First-principles data

trigonal Pt2Hf3S7Se3 (P3m1) | r²SCAN0 | computed band gap Eg 1.7 eV
Ta5W4Mo (P4/mmm), -1.5% uniaxial strain along [110] | DFT-HSE06 | electronic density of states near the Fermi level (within about 0.2 eV) 0.591 states/eV per atom | energy difference ΔE with respect to the unstrained lattice 1.768 meV per atom | uniaxial stress (tension positive) -2.063 GPa
monoclinic BiSeI (P21/m) | HSE06+D3 | computed direct band gap 2.192 eV [observed: BiSeI (Pnma): smallest direct gap = 1.39 eV (film, room-temperature photoluminescence peak)]
tetragonal ordered Ge0.5SiSn0.5C (I-4m2) | PET-OMat-S (machine-learned potential) | arithmetic mean of the Voigt and Reuss shear moduli 71.76 GPa | VRH-averaged elastic modulus E 177.6 GPa | second-order elastic constant C11 193.5 GPa | second-order elastic constant C12 54.82 GPa | second-order elastic constant C13 80.68 GPa | second-order elastic constant C33 197.3 GPa
CH8N4O4Se (P-1) | HSE06+D3(BJ) | computed direct band gap 6.108 eV
orthorhombic Sn4Sc2Y (Immm) | rev-vdW-DF2 (remark: doubtful: it includes the strain energy of another functional's geometry) | enthalpy of formation -0.5 eV/atom
monoclinic Ni6Pt4Co3Fe (Pm) | DFT-r2SCAN | enthalpy of formation 0.0 eV/atom
tetragonal Pd5Co4 (I4/mmm) | PBEsol+DMFT | maximum PM-phase persistent d-shell moment 1.527 Bohr magnetons | largest instantaneous d-electron local moment 1.869 Bohr magnetons | QP mass enhancement 3.869
tetragonal CuRb2Br7 (I4/mmm) | vdW-DF-C09 (remark: doubtful: the gap is so narrow that the bands may be inverted) | mh* (harmonic average over directions) 3.954 mₑ
B1 ZnO, uniaxial [111] strain of -1.5% | DFT-r2SCAN | atomic volume 10 Å³/atom [observed: unstrained ZnO (P63mc): volume = 11.90 Å³/atom (293 K, diffraction)]
orthorhombic Pb2Sn2GeSTe4 (Imm2), under biaxial strain of +0.5% in the (001) plane | HSE06@PBE | computed direct band gap 0.964 eV
tetragonal Li2CaSiTe4 (I-42m) | PET-OMat-S (machine-learned potential) (remark: without LO-TO splitting) | top zone-centre optical mode 345 cm⁻¹
trigonal RuTiBr6 (P-31m), under biaxial strain of -0.5% in the (0001) plane | rev-vdW-DF2 | atomic volume 27 Å³/atom
HfRuBr6 (P-31m), on the lattice of HfRuI6 | B1WC | computed band gap Eg 2.9 eV
monoclinic ordered MgGe0.5Si0.5O3 (Cc), uniaxial [001] strain of +2.4% | DFT-r2SCAN | a-axis length 9.526 Å | lattice parameter b 8.839 Å | lattice constant c 5.197 Å | density 3.822 g cm⁻³ | mean NN distance 1.750 Å | smallest first-neighbour distance of magnesium 2.007 Å
rhombohedral double perovskite TaBiBa2O6, +3.6% shear deformation between [1-100] and [0001] | GLLB-SC | computed direct band gap 4.405 eV [observed: TaBiBa2O6 (R-3): band gap = 3.2 eV (film, 40 nm, optical absorption)]
trigonal ordered Al0.5In0.5SiO3 (P312) | DFT (LDA) | enthalpy of formation -2.1 eV/atom
hexagonal In3ScC3 (P63/mmc) | DFT-r2SCAN | enthalpy of formation 0.4 eV/atom
tetragonal Al4GaN2As3 (I-4m2) | MACE-MPA-0 (machine-learned potential) (remark: doubtful: it relaxed to a cell whose proportions differ from the given one's by over 8%) | bulk modulus 95 GPa
monoclinic WSnS2Se2 (Pm), pressurized to 4 GPa | rVV10 | atomic volume 22 Å³/atom
rhombohedral Ga2BaB2Se7 (R32) | SCAN | computed band gap Eg 1.5 eV
tetragonal Al5RuU (P4/mmm) | MACE-MPA-0 (machine-learned potential) (remark: not the ground state) | arithmetic mean of the Voigt and Reuss shear moduli 75.50 GPa | VRH-averaged elastic modulus E 183.3 GPa | second-order elastic constant C11 194.4 GPa | second-order elastic constant C12 41.67 GPa | second-order elastic constant C13 71.20 GPa | second-order elastic constant C33 208.9 GPa
SnCd3STe3 (P3m1) | DFT-r2SCAN (remark: doubtful: the gap is so narrow that the bands may be crossed or inverted) | computed direct band gap 1.456 eV
Ba2PbMnO6 (P-3m1), spins up-up-down | DFT-PBEsol | mean NN distance 2.100 Å